Computed values

the SrFeO₂Cl (010) surface (space group C2/m) (7.8 Å film) was studied in hybrid DFT (HSE06) (remark: not the ground state), where its largest spin moment on one atom equals 4.032 μB.
Within DFT (r2SCAN), a neutral Al vacancy in GdAlO3 (space group Imma) (40-atom cell) is found to have a largest spin moment on one atom of 6.921 μB.
Within TM, K2Mn3S4 (space group P2/c) (remark: not the ground state) is found to have a largest spin moment on one atom of 4.323 μB.
Within sX-LDA, ordered PuOI₀.₅Cl₀.₅ (space group P4mm) is found to have a largest spin moment on one atom of 5.020 μB.
The (001) surface of β-BiFeO3 (space group Pnma) (8.1 Å film) was studied in DFT (r2SCAN) (remark: not the ground state), where its largest spin moment on one atom equals 4.063 μB.
A neutral Al vacancy (site 1 of 2) in In3GaAl2As6 (space group Cm) (36-atom cell) was studied in DFT (LDA), where its largest spin moment on one atom equals 0.340 μB.
Within DFT-PBEsol, Na₂ZnFeF₆ (space group Amm2) is found to have a largest spin moment on one atom of 3.642 μB.
Within DFT-PBEsol, the KNaEuNbO₅ (100) surface (space group P4/nmm) (8.5 Å film) is found to have a largest spin moment on one atom of 6.084 μB.
A (0001) film of EuHg3 (about 8 Å thick) was studied in hybrid DFT (HSE06) (remark: not the ground state), where its largest spin moment on one atom equals 7.138 μB.
the Gd₂Ge₂O₇ (110) surface (space group C2/m) (16.6 Å film) was studied in SCAN+rVV10, where its largest spin moment on one atom equals 6.833 μB.
Within DFT-PBEsol, PbSb2O6-type MnSb₂O₆ is found to have a largest spin moment on one atom of 4.357 μB. In the lab, MnSb2O6 (P321) shows an ordered moment of 4.6 μB (for Mn, at 2.6 K, by neutron diffraction, on a powder).
Within HISS, the MnNiF₆ (112̄0) surface (space group R3̄) (12.4 Å film) is found to have a largest spin moment on one atom of 2.776 μB.
Within DFT (r2SCAN), a substitutional H impurity at the O site (next to 2 Mo and 2 Ni) in Ni₂Mo₃O₈ (space group P6₃mc) (1 in 16) (remark: doubtful: the cells may differ in a second way, such as a distortion that only some of them made, so their differences needn't come from the stated change) is found to have a largest spin moment on one atom of 1.652 μB.
FePO₄ (space group C222₁) was studied in PBEsol+U (remark: not the ground state), where its largest spin moment on one atom equals 3.760 μB. Experimentally, FePO4 (Pnma) has an ordered moment of 4.15 μB (for Fe, at 2 K, by neutron diffraction, on a powder).
Within DFT (r2SCAN), the Sc₂V₃O₈ (100) surface (space group C2/m) (9.9 Å film) is found to have a largest spin moment on one atom of 1.342 μB.
Within DFT-PBEsol, Y₂MnSnO₆ (space group R3) is found to have a largest spin moment on one atom of 4.162 μB.